Calculated properties

At the HSE06 level, an indium-for-germanium substitution (In(Ge)) (site 3 of 4) in tetragonal ordered Ge0.7Si0.3 in I-4m2, No. 119 (1 out of 21) (remark: doubtful: the k-mesh, or the interpolation on it, may be too coarse) shows a calculated widest gap near the Fermi level of 0.592 eV.
According to HSE06, a vanadium-for-magnesium substitution in chalcopyrite MgSiAs2 in I-42d, No. 122 (1 out of 10) (remark: doubtful) has a calculated widest gap near the Fermi level of 1.175 eV and a calculated gap between filled and empty levels of 1.175 eV. Experiment gives undoped MgSiAs2 (I-42d) a band gap of 1.83 eV.
According to HSE06, a carbon-for-germanium substitution (C(Ge)) in trigonal GeSb4Te7 (1 out of 4) has a calculated widest gap near the Fermi level of 0.584 eV and a calculated gap between filled and empty levels of 0.584 eV. As measured, GeSb4Te7 (amorphous) has an optical gap of 0.5 eV (film, optical transmission).
According to HSE06, an yttrium-for-bismuth substitution (Y(Bi)) in tetragonal Bi2O2Se in I4/mmm, No. 139 (1 out of 10) has a calculated widest gap near the Fermi level of 1.514 eV and a calculated gap between filled and empty levels of 1.514 eV.
At the rSCAN level, a germanium-for-aluminum substitution (Ge(Al)) in monoclinic In2AlAs3 in Cm, No. 8 (1 out of 5) shows a calculated widest gap near the Fermi level of 0.392 eV and a calculated gap between filled and empty levels of 0.000 eV.
According to HSE06, an antimony-for-hafnium substitution (Sb(Hf)) in a sheet of HfZr2S6 (1 out of 4) has a calculated widest gap near the Fermi level of 0.965 eV, a net spin moment of the cell of 1 μB and a largest spin moment on one atom of 0.187 μB.
According to HISS, tetragonal ordered AlAs0.5Sb0.5 in I-42d, No. 122 has a calculated widest gap near the Fermi level of 2.098 eV and a calculated gap between filled and empty levels of 2.098 eV.
According to LDA, a neutral selenium vacancy defect (Vac(Se)) (site 1 of 3) in monoclinic MgZn5S3Se3 in Cm, No. 8 (36-atom simulation cell) has a calculated widest gap near the Fermi level of 1.745 eV and a calculated gap between filled and empty levels of 1.745 eV.
At the HSE06+D3(BJ) level, Zr3S4Se2 in P-3m1 shows a calculated widest gap near the Fermi level of 1.106 eV and a calculated gap between filled and empty levels of 1.106 eV.
According to r²SCAN+D3(BJ), a cadmium-for-indium substitution (Cd(In)) in orthorhombic YSc2InN4 in Cmmm, No. 65 (1 out of 6) has a calculated widest gap near the Fermi level of 0.617 eV and a calculated gap between filled and empty levels of 0.000 eV.
At the HSE06 level, rhombohedral ScCr2AlO6 in R3, No. 146 shows a calculated widest gap near the Fermi level of 4.403 eV, a calculated gap between filled and empty levels of 4.403 eV and a largest spin moment on one atom of 2.887 μB.
According to HSE06, orthorhombic BaHOCl in Pnma, No. 62 has a calculated widest gap near the Fermi level of 6.674 eV and a calculated gap between filled and empty levels of 6.674 eV.